First-principles data

Formula; Symmetry; System; Method; Remark; Result; measured
LuZrCo2; Fm-3m; -; r²SCAN; -; formation energy -0.27 eV per atom; -
NiPt; Pmma; no spin; r²SCAN; -; "density 16.27 g/cm³; cohesive energy 5.19 eV/atom; states at Fermi level 1.429 per eV per atom"; -
Ac3BiS3; R3c; (02-21) face; r2SCAN+rVV10; -; surface energy 0.78 J/m²; -
SrIr2O5; P-1; -; r2SCAN+rVV10; -; "largest atomic moment 0.49 μB; magnetisation 0.00 T; lead of parallel spins over the best other order -10 meV per magnetic atom"; -
AuScTe3; C2/m; ISPIN = 1; r2SCAN+rVV10; -; "density 6.79 g/cm³; cohesive energy 3.80 eV/atom; states at Fermi level 0.088 per eV per atom"; -
Ta2O; P2_1/c; ISPIN = 1; r2SCAN+rVV10; -; "density 14.41 g/cm³; cohesive energy 7.89 eV/atom; states at Fermi level 0.656 per eV per atom"; Ta2O (phase not stated): density = 15500 kg/m³, or 15.5 g/cm³
Mg2(SO4)S; P-1; -; r2SCAN+rVV10; -; volume 13.7 Å³ per atom; -
Sc2I2Br; C2/m; -; r2SCAN+D4; -; volume 32.6 Å³ per atom; -
Re3HSe4; C2/m; -; the RPA on the volume (on r2SCAN's orbitals); -; volume by the RPA 20.32 Å³ per atom; -
AuVCl6; P2_1/c; -; r2SCAN+U+rVV10; -; magnetic moment 0.00 μB per atom; -
MgZnAlNbO6; R3; -; PBEsol; -; "shear modulus 97 GPa; Young's modulus 250 GPa"; -
ScCuGe; F-43m; -; r²SCAN; -; "shear modulus 65 GPa; Young's modulus 162 GPa"; -
NaCdAs; Pnma; -; r2SCAN+rVV10; -; calculated least direct gap 0.11 eV; -
CaCo3B2; P6/mmm; -; r²SCAN; -; "density 6.25 g/cm³; energy above competing phases 75 meV/atom; cohesive energy 4.99 eV/atom; states at Fermi level 0.27 per eV per atom"; -
BiAsS3; P2_1/c; -; r2SCAN+rVV10; -; volume 24.2 Å³ per atom; -
ScAlP; Immm; -; r2SCAN+rVV10; -; volume 17.9 Å³ per atom; -
SrLa2WO7; P2_1/c; -; G0W0@r2SCAN; -; calculated excess of the least direct gap over the band gap by G0W0, before the exciton 0.04 eV; -
LuFe4As2; P4_2/mnm; -; r²SCAN; -; "density 8.76 g/cm³; energy above competing phases 114 meV/atom; cohesive energy 4.51 eV/atom; states at Fermi level 0.44 per eV per atom"; -
Mn2SiO5; C2/c; -; r²SCAN; -; bulk modulus 169 GPa; -
CuB2O4; P4_2/mcm; -; r2SCAN+U; -; density 4.36 g/cm³; CuB2O4 (I-42d): density = 3.859 g/cm³ (298 K)
ZnInHfN3; Cmc21; -; r²SCAN; -; "density 8.42 g/cm³; energy above competing phases 90 meV/atom; cohesive energy 4.83 eV/atom"; -
Cs2Ga2(O2)(PO4)2; P-1; -; r2SCAN+U; -; formation energy -2.25 eV per atom; -
NaFe4N4; R-3m; -; r2SCAN+DMFT at 600 K with a fixed double counting, paramagnetic; -; "paramagnet's gap by DMFT 0.0 eV; largest instantaneous local moment along one axis by DMFT 2.05 μB; paramagnet's largest lasting local moment along one axis by DMFT 0.75 μB"; -
CuGe2O5; Pnnm; -; r²SCAN; -; "largest atomic moment 0.67 μB; magnetisation 0.00 T; lead of parallel spins over the best other order -51 meV per magnetic atom"; -
KTlGe2Te3; P2_13; -; HSE06; -; calculated band gap 1.67 eV; -
Sc3AlN4; R-3m; -; HSE06; -; calculated least direct gap 2.65 eV; -
HfNbNi2; Pm; -; r²SCAN; -; formation energy -0.32 eV per atom; -
Mo9Ge; P-4m2; -; r²SCAN; -; calculated band gap 0.00 eV; -
LaGeNbSe5; P-1; -; r2SCAN+rVV10; the magnetic order is undecided; "largest atomic moment 0.56 μB; magnetisation 0.05 T; size of the spin polarisation at Fermi level 60 %; lead of parallel spins over the best other order 0.0 meV per magnetic atom"; -
LaSnTaO6; Pc; -; r2SCAN+rVV10; -; formation energy -2.99 eV per atom; -
CuIn2GeO6; P2_1/c; -; r²SCAN; -; magnetic moment 0.00 μB per atom; -
spinel ZnCr2S4; Fd-3m; -; r²SCAN; -; magnetic moment 0.86 μB per atom; saturation moment per atom = 0.8571 μB (single crystal, in a saturating field, 1.5 K, pulsed-field magnetisation)